* Pb2FeNbO6 [P4/mmm, tetragonal]: r2SCAN+rVV10 volume 12.7 A^3/atom
* PbTiS3 [Amm2, orthorhombic]: PBE volume 23.7 A^3/atom
* ThPd [Pnma, orthorhombic]: r2SCAN volume 24.4 A^3/atom; vs experiment: volume 24.25 Å³/atom (diffraction)
* Mo6C5 [C2/m], +1.6% biaxial strain in the (001) plane: PBE volume 11.6 A^3/atom
* nevskite (BiSe), -1.6% biaxial strain in the (0001) plane: GFN1-xTB (tight binding) volume 26.4 A^3/atom; vs experiment: unstrained BiSe (Fm-3m): volume 26.87 Å³/atom (diffraction)
* PtZnOSe [R3m]: PBEsol volume 14.8 A^3/atom
* Al3P2As [P3m1, trigonal]: PET-OMAD-S (machine-learned potential) volume 21.2 A^3/atom
* Na2Se [P63/mmc]: PBE+D4 volume 22.7 A^3/atom; vs experiment: Na2Se (Fm-3m): volume 26.31 Å³/atom (diffraction)
* Ge4C [C2/m, monoclinic]: PBE volume 18.7 A^3/atom
* Sc2InN3 [Immm, orthorhombic], -1% uniaxial strain along [010]: PET-OMAD-S+D3(BJ) (machine-learned potential) volume 11.3 A^3/atom
* SnGeSi4O12 [C2, monoclinic]: rigid-ion Morse (force field) volume 14.3 A^3/atom
* CaMgHfGe2 [Cmmm, orthorhombic], +2% biaxial strain in the (001) plane: PBEsol volume 20.7 A^3/atom
* ReTcB4 [C2/m]: PBEsol volume 8.9 A^3/atom
* Fe4CoPt2Ni [R3m, rhombohedral]: LDA volume 12.0 A^3/atom
* ordered Sn0.125Ge0.875 [Amm2, orthorhombic], +2% uniaxial strain along [100]: PET-OMAD-S (machine-learned potential) volume 24.5 A^3/atom
* ordered AlP0.5As0.5 [R3m, rhombohedral]: PBEsol volume 21.7 A^3/atom